Computed values

DFT-PBEsol predicts that orthorhombic ordered Zr₀.₅Ti₀.₅Si₂ in Amm2 has a density of states within about 0.2 eV of the Fermi level of 0.229 states/eV per atom.

PET-OMat-S (machine-learned potential) gives ilmenite TiFeO₃ (+3% (0001) biaxial strain) a volume of 11.3 Å³/atom. Experiment gives unstrained TiFeO3 (R-3) a volume of 10.53 Å³/atom (diffraction).

DFT-PBE gives Al2NP in R3m (-2.25% uniaxial strain along [0001], other dimensions held) (remark: without LO-TO splitting) a top optical phonon of 660 cm-1.

revPBE gives geikielite (magnesium titanate) (remark: doubtful) a hole mass (harmonic mean over directions) of 2.586 m_e.

DFT-PBEsol gives KMgSb in P4/nmm a theoretical band gap of 1.32 eV.

PBE0 gives ScZnInO4 in R3m (-2.4% uniaxial strain along [11-20]) a theoretical band gap of 4.15 eV.

HSE06@PBE predicts that tetragonal Mg₂GeZnO₄ in P4mm has a theoretical smallest direct gap of 2.772 eV.

DFT-PBE gives monoclinic Co₂Pd₂GeSi₃ in Pm a theoretical band gap of 0.00 eV.

DFT-PBE gives orthorhombic DyFe₃B in Imma a lattice constant a of 4.799 Å, a lattice constant b of 7.457 Å and a lattice constant c of 7.957 Å.

DFT-PBEsol predicts that tetragonal Sr₂RuO₂S₂ in I4/mmm (-1.5% (110) biaxial strain) has a volume of 16.6 Å³/atom.

DFT-PBE gives a sheet of ZrSnTe₄ (uniaxially strained by +2.4% along a shortest lattice vector, transverse dimensions unchanged) a work function of 5.21 eV.

PET-OMAD-S (machine-learned potential) gives PtAu in P-6m2 a volume of 16.0 Å³/atom.

PBE+rVV10L predicts that hexagonal Sc₂AlAs₃ in P6̄m2 (remark: doubtful: it includes the strain energy of another functional's geometry) has an energy of formation of -0.86 eV/atom.

GFN1-xTB (tight binding) gives Ga2AlAs3 in I-4m2 a volume of 23.2 Å³/atom.

r²SCAN+D3(BJ) gives Hf2ZrS3Se3 in P3m1 (-1.5% biaxial strain in the (0001) plane) a volume of 23.2 Å³/atom.

PBEsol+D3(BJ) predicts that zinc-blende GaAs in F-43m (-1.5% biaxial strain in the (110) plane) has a volume of 21.6 Å³/atom. In experiments on unstrained GaAs (F-43m), the volume is 22.59 Å³/atom (diffraction).

MACE-MPA-0 (machine-learned potential) predicts that orthorhombic CaMg in Imma has an energy relative to the R-3m order of -36.30 meV/atom.

DFT (LDA) gives Ti2SiGeO8 in Immm (+1.5% biaxial strain in the (001) plane) a theoretical smallest direct gap of 1.040 eV.

DFT-PBEsol predicts that monoclinic ordered PbI₀.₂₅Br₁.₇₅ in Cm has a theoretical smallest direct gap of 2.465 eV.

r²SCAN0 gives tetragonal GaPO₄ (gallium phosphate) in I4̄ a theoretical smallest direct gap of 8.170 eV. In the lab, GaPO4 (P3121) shows a band gap of 7.1 eV.

DFT-PBE predicts that ScAlN2 in P3m1 (remark: without LO-TO splitting) has a top optical phonon of 657 cm-1.

DFT-r2SCAN predicts that Bi3Sb2Te5 in R-3m has a theoretical band gap of 0.00 eV.

mBJ gives tetragonal HfZr₂SiO₈ in I4̄ a hole mass (harmonic mean over directions) of 2.496 m_e.

PBE+D3 gives hexagonal GaTe (gallium telluride) in P6₃mc an energy of formation of -0.37 eV/atom. Experimentally, GaTe (C2/m) has a formation enthalpy of -78.8 kJ/mol (298 K, calorimetry).